- Au<sub>4</sub>ZrSc<sub>5</sub>(101) surface [P4/mmm], d<sub>slab</sub> = 9.8 Å: LDA work function φ 3.97 eV
- ordered HfS<sub>1.2</sub>Se<sub>0.8</sub> [C2/m]: rVV10 calculated max. energy gap near E<sub>F</sub> 0.774 eV, calculated HOMO-LUMO energy gap ΔE<sub>HL</sub> 0.774 eV [measured: HfS1.2Se0.8 (alloy, CdI2-type layered hexagonal, P-3m1): band gap = 1.66 eV (300 K, optical absorption)]